DFT results

PET-OMAD-S (machine-learned potential) gives CSi5N8 in F-43m (remark: without LO-TO splitting) a top optical phonon of 1044 cm-1. PET-MAD-S 1.6 (machine-learned potential) predicts that a freestanding sheet of ordered Sb2Se0.5Te2.5 (+2% in-plane biaxial strain) (remark: without LO-TO splitting) has a top optical phonon of 178 cm-1. DFT (LDA) gives osbornite (TiN) (+0.5% [001] uniaxial strain) (remark: without LO-TO splitting) a top optical phonon of 555 cm-1. PET-MAD-S 1.6 (machine-learned potential) gives Rb2Cs2PBr in R-3m (remark: without LO-TO splitting) a top optical phonon of 178 cm-1. MACE-MPA-0 (machine-learned potential) predicts that NbHfBa2O6 in P4/mmm (remark: without LO-TO splitting) has a top optical phonon of 627 cm-1. PET-OMAD-S (machine-learned potential) gives Pd2LiAs in Fm-3m (remark: without LO-TO splitting) a top optical phonon of 376 cm-1. PET-OMat-S (machine-learned potential) gives Cd2Rb2Cl3I3 in P-4m2 (remark: without LO-TO splitting) a top optical phonon of 228 cm-1. r2SCAN+rVV10 predicts that 1T-HfS2 in P-3m1 (remark: without LO-TO splitting) has a top optical phonon of 337 cm-1. Experimentally, HfS2 (P-3m1) has a highest zone-centre phonon of 340.2 cm⁻¹ (1T, 300 K, Raman scattering). vdW-DF-cx predicts that 2H-WSe2 (+1.6% [1-100] uniaxial strain) (remark: without LO-TO splitting) has a top optical phonon of 302 cm-1. In experiments on unstrained WSe2 (P63/mmc), the highest zone-centre phonon is 310 cm⁻¹ (resonant Raman scattering). PBE+D3(BJ) predicts that Bi2O2Se in I4/mmm (uniaxial [001] strain of -4.5%, laterally clamped) (remark: without LO-TO splitting) has a top optical phonon of 459 cm-1. SevenNet-l3i5 (machine-learned potential) gives ordered In0.5Ga0.5N in P3m1 (remark: without LO-TO splitting) a top optical phonon of 608 cm-1. DFT-PBE predicts that Hf3TiS8 in Pmm2 (remark: without LO-TO splitting) has a top optical phonon of 382 cm-1.